Simulation summary

DFT-HSE06 predicts that Bi$_{2}$NiPt (space group P$\bar{3}$m1, no. 164) (remark: doubtful: it includes the strain energy of another functional's geometry) has a formation enthalpy of -0.22 eV per atom.
DFT-r2SCAN gives Mo$_{3}$Rh (space group Pm$\bar{3}$n, no. 223) a unit cell dimension a of 4.960 Å, a D$_{calc}$ of 10.63 g/cc, an average nearest-neighbor distance ⟨d$_{NN}$⟩ of 2.553 Å and a mean Rh–neighbor distance (12 nearest neighbors) of 2.773 Å.
DD-RSH-CAM predicts that K2Pd3Se4 (space group Fddd) has a calculated maximum gap around the Fermi energy of 2.090 eV and a calculated HOMO-LUMO gap of 2.090 eV.
DFT-r2SCAN predicts that MnO$_{4}$Ti (space group I$\bar{4}$m2, no. 119) has a net magnetic moment μ of 0.50 μB/atom.
DFT-r2SCAN gives LaScFe2O6 (space group R3) a maximum local spin moment of 4.021 μ_B.
r2SCAN+rVV10 predicts that tellurium substituting for bromine ($\mathrm{Te_{Br}}$) in a sheet of BrCaO (on 1 of 8 sublattice sites) (remark: doubtful) has an ionization energy of 6.28 eV.
DFT (LDA) predicts that the (001) facet of vanadium(III) oxyfluoride (space group Pnma, no. 62) (10.3 Å slab) (remark: doubtful: it includes the strain energy of another functional's geometry) has an E$_{surf}$ of 2.16 J/m².
DFT-PBEsol gives the (311) facet of Cu3Au-type Pt$_{3}$V (3.5 Å slab) a vacuum work function of 5.07 eV.
DFT-PBEsol gives a neutral manganese-on-titanium antisite ($\mathrm{Mn_{Ti}}$) in MnSe$_{8}$Ti$_{4}$ (space group I$\bar{4}$m2, no. 119) (26-atom supercell) a N(E) within ~0.4 eV of E$_{F}$ of 0.545 states/eV per atom, a spin polarization near E$_{F}$ of 1.07 %, a net spin magnetisation per cell of 11.18 μ_B and a maximum local spin moment of 3.963 μ_B.
DFT-HSE06 gives tin substituting for aluminum ($\mathrm{Sn_{Al}}$) in purple plague (AuAl$_{2}$) (on 1 of 16 sublattice sites) (remark: doubtful: it includes the strain energy of another functional's geometry) a substitution energy of 0.80 eV.
DFT-r2SCAN gives the (10$\bar{1}$0) facet of HfNi$_{3}$Zn$_{2}$ (space group P$\bar{3}$m1, no. 164) (7.2 Å slab) a N(E) within ~0.2 eV of E$_{F}$ of 0.631 states/eV per atom.
DFT-HSE06 predicts that a neutral palladium vacancy defect ($\mathrm{v_{Pd}}$) (site 3 of 3) in Ba$_{2}$Pd$_{4}$ScSn$_{3}$ (space group P$\bar{4}$m2, no. 115) (pure-element reservoirs, 30-atom supercell) (remark: doubtful: it includes the strain energy of another functional's geometry) has an E$_{f}$ of 2.15 eV.
DFT-r2SCAN predicts that the (110) facet of Al$_{4}$PdY$_{5}$ (space group P4/mmm, no. 123) (5.0 Å slab) has a vacuum work function of 3.02 eV.
DFT-HSE06 gives a neutral magnesium vacancy defect ($\mathrm{v_{Mg}}$) (site 1 of 3) in Cd$_{2}$Mg$_{3}$O$_{8}$Zn$_{3}$ (space group Cm, no. 8) (pure-element reservoirs, 32-atom supercell) (remark: doubtful: it includes the strain energy of another functional's geometry) an E$_{f}$ of 9.16 eV.
DFT-HSE06 gives InMgSc$_{2}$ (space group Pmmm, no. 47) a N(E) within ~0.2 eV of E$_{F}$ of 0.480 states/eV per atom and an average v$_{F}$ of 4.182 10⁵ m/s.
DFT-PBEsol gives the (100) surface of Pt7AlGe2 (space group I4/mmm) (4.0 Å film) an E$_{surf}$ of 1.88 J/m².
EV93 predicts that CsCuF$_{3}$ (space group P4/mbm, no. 127) has a net magnetic moment μ of 0.08 μB/atom.
DFT-r2SCAN gives a 2D sheet of FMnSe (space group P3m1, no. 156) (number of layers: 2) a net magnetic moment μ of 1.33 μB/atom.
DFT-r2SCAN predicts that the (100) surface of BeP2 (space group P21/c) (7.9 Å film) has an E$_{surf}$ of 0.79 J/m².
r2SCAN+rVV10 gives a neutral interstitial lithium atom ($\mathrm{Li_{i}}$) in AuO$_{3}$Sc (space group Cmmm, no. 65) (pure-element reservoirs, 30-atom supercell) an E$_{f}$ of -2.10 eV.
As measured, undoped GeO2 (rutile, P42/mnm) has a band gap of 4.68 eV (10 K, optical absorption). DFT-HSE06 gives nitrogen substituting for oxygen ($\mathrm{N_{O}}$) (site 2 of 2) in germania (space group I$\bar{4}$, no. 82) (on 1 of 24 sublattice sites) a calculated maximum gap around the Fermi energy of 3.228 eV, a calculated HOMO-LUMO gap of 3.228 eV, a net spin magnetisation per cell of 1 μ_B and a maximum local spin moment of 0.694 μ_B.
DFT-r2SCAN predicts that Ti4C2GeSn (space group P-6m2) has a unit cell dimension a of 3.128 Å, a c-axis lattice parameter of 13.29 Å, a D$_{calc}$ of 5.996 g/cc, an average nearest-neighbor distance ⟨d$_{NN}$⟩ of 2.307 Å and a shortest interatomic distance of 2.125 Å.
DFT-PBEsol predicts that BeCuGaSe$_{4}$Zn (space group I$\bar{4}$, no. 82) has a V/N of 20.6 Å³/atom.
DFT-r2SCAN predicts that Sc2Nb2Fe2Si3Ge (space group Cm) has a D$_{calc}$ of 5.872 g/cc, an average nearest-neighbor distance ⟨d$_{NN}$⟩ of 2.416 Å, a unit cell dimension a of 9.914 Å, a unit-cell parameter b of 3.798 Å, a c-axis lattice parameter of 9.243 Å and a conventional-cell β of 117.8 deg.
DFT-r2SCAN gives the (10-11) surface of Mg2Rh3Ge2 (space group R-3m) (3.6 Å film) an average nearest-neighbor distance ⟨d$_{NN}$⟩ of 2.458 Å, a vertical distance between the film's topmost and bottommost nuclei of 2.676 Å and a shortest interatomic distance of 2.419 Å.
DFT-HSE06 predicts that a neutral aluminum vacancy defect ($\mathrm{v_{Al}}$) (site 1 of 2) in Al$_{3}$Ga$_{4}$Sb$_{7}$ (space group P1, no. 1) (pure-element reservoirs, 28-atom supercell) (remark: doubtful: it includes the strain energy of another functional's geometry) has an E$_{f}$ of 3.23 eV.
HISS gives B$_{2}$CLu (space group Pbam, no. 55) a N(E) within ~0.4 eV of E$_{F}$ of 0.134 states/eV per atom.
optB88-vdW predicts that the (11$\bar{2}$0) facet of AlPt$_{2}$Y (space group R$\bar{3}$m, no. 166) (8.7 Å slab) has a vacuum work function of 4.15 eV.
DFT-HSE06 predicts that AgCdCuSiTe$_{4}$ (space group I$\bar{4}$, no. 82) has a calculated maximum gap around the Fermi energy of 1.228 eV and a calculated HOMO-LUMO gap of 1.228 eV.
DFT-PBEsol predicts that Sn substituting for Ga (10-fold site) in Sc3Cu2Ga3 (space group Cmcm) (1 in 18) has a N(E) within ~0.4 eV of E$_{F}$ of 0.662 states/eV per atom.
MACE-MPA-0 (machine-learned potential) predicts that the (110) facet of AgCo$_{2}$Ni (space group P4mm, no. 99) (3.7 Å slab) has an E$_{surf}$ of 1.71 J/m².
DFT-r2SCAN gives B$_{15}$Mg$_{4}$Ni (space group Cm, no. 8) (closely spaced impurity pair) a unit cell dimension a of 11.25 Å, a unit-cell parameter b of 8.869 Å, a c-axis lattice parameter of 9.318 Å and a closest separation of the Ni atom pair of 1.988 Å.